TiHfMg$_{2}$O$_{6}$ (R3)
functional: GW (G0W0 from r2SCAN)
calculated band gap: 6.0 eV

YMnSi (P4/nmm), on the lattice of LaMnSi
functional: PBEsol+DMFT
calculated band gap: 0.0 eV

LaYMo2N6 (Amm2), -0.75% biaxial strain in the (010) plane
functional: DFT-LDA
calculated band gap: 0.8 eV

As$_{2}$S$_{2}$Se (R$\bar{3}$m)
functional: r2SCAN+D3(BJ)
calculated band gap: 0.9 eV
measured: As2S2Se (amorphous): optical gap = 1.79 eV (298 K, photon energy where absorption coefficient is about 8 cm-1, optical transmission)

ScAsSe$_{3}$ (P2$_{1}$/m)
functional: DD-RSH-CAM
calculated band gap: 1.3 eV

BiKSe$_{2}$ (R3m)
functional: r2SCAN+D3(BJ)-ATM
calculated band gap: 1.4 eV
measured: BiKSe2 (R-3m): optical gap = 1.09 eV (at room temperature, by diffuse reflectance, on a powder)

Pb$_{5}$Ge$_{4}$Si$_{3}$ (P3m1), constrained to the Sn$_{5}$Ge$_{4}$Si$_{3}$ lattice
functional: OFR2
calculated band gap: 0.0 eV

Mo$_{3}$V$_{4}$Hf (P4/mmm)
functional: HSE06 hybrid DFT
calculated band gap: 0.0 eV

Mo$_{3}$HfSSe$_{5}$Te$_{2}$ (Pm)
functional: HSE06 hybrid DFT
calculated band gap: 0.0 eV

L21 AlFeCo$_{2}$
functional: HSE06 hybrid DFT
calculated band gap: 0.0 eV

Ca$_{2}$Ba$_{3}$As$_{4}$ (C2/m)
functional: SOGGA11-X
calculated band gap: 1.9 eV

AlTi$_{3}$N (P4/mbm)
functional: TM
calculated band gap: 0.0 eV

GaLiRbCsH$_{6}$ (P3m1)
functional: r2SCAN+SOC
calculated band gap: 1.9 eV

InTl$_{2}$CsBr$_{4}$ (P2/m)
functional: DFT-LDA
calculated band gap: 2.1 eV

Bi$_{7}$AsS$_{12}$ (Pm)
functional: rVV10
calculated band gap: 1.0 eV

MnCrCaP$_{2}$ (I$\bar{4}$m2), (100) biaxial strain, ε = +1.5%
functional: r2SCAN meta-GGA
calculated band gap: 0.0 eV

NaPtPS4 (I4/mcm)
functional: DFT-LDA
calculated band gap: 1.3 eV

Rb$_{2}$SeCl$_{6}$ (Fm$\bar{3}$m)
functional: DD-PBE0
calculated band gap: 4.2 eV

Fe2Co (P-3m1), +3% biaxial strain in the (0001) plane
functional: PBEsol+DMFT
calculated band gap: 0.0 eV

TaAu$_{3}$Se$_{2}$Te$_{2}$ (Cmm2)
functional: rMS-RPBEl
calculated band gap: 0.8 eV

KYO2 (P63/mmc)
functional: TM
calculated band gap: 4.1 eV

1T-ZrTe2 (P-3m1), +2% uniaxial strain along [11-20]
functional: HSEsol
calculated band gap: 0.0 eV

AlInPAs (P3m1), -1.5% strain applied along the [1$\bar{1}$00] axis
functional: N12
calculated band gap: 1.4 eV

HgPbZn3S3Te2 (Cm), on the lattice of CdHgZn3S3Te2
functional: DFT (PBEsol)
calculated band gap: 0.9 eV

Zn$_{2}$Zr$_{3}$La$_{2}$ (R3m)
functional: HSE06 hybrid DFT
calculated band gap: 0.0 eV

GaAl2N3 (Immm), -2.4% uniaxial strain along [010], other dimensions held
functional: DFT (PBEsol)
calculated band gap: 2.9 eV
measured: GaAl2N3 (alloy, P63mc): band gap = 4.87 eV (film, optical transmittance and reflectance)

Ta3Ir2In3 (P-62m)
functional: HISS
calculated band gap: 0.0 eV

MoO3 (R-3c)
functional: DFT-LDA
calculated band gap: 0.4 eV
measured: MoO3 (orthorhombic alpha-MoO3, Pnma): band gap = 3.2 eV

Mo2CuAl (I4/mmm), on the lattice of V2CuAl
functional: DFT (PBEsol)
calculated band gap: 0.0 eV

Zn$_{4}$As$_{2}$IBr (I$\bar{4}$), (100) biaxial strain, ε = -0.8%
functional: DD-r2SCANH
calculated band gap: 2.6 eV

L12 Co$_{3}$Ti
functional: HSE06 hybrid DFT
remark: doubtful
calculated band gap: 0.0 eV

thallium fluoride (TlF) (P4/nmm), pressure: 1 GPa
functional: DD-PBE0+SOC
calculated band gap: 3.8 eV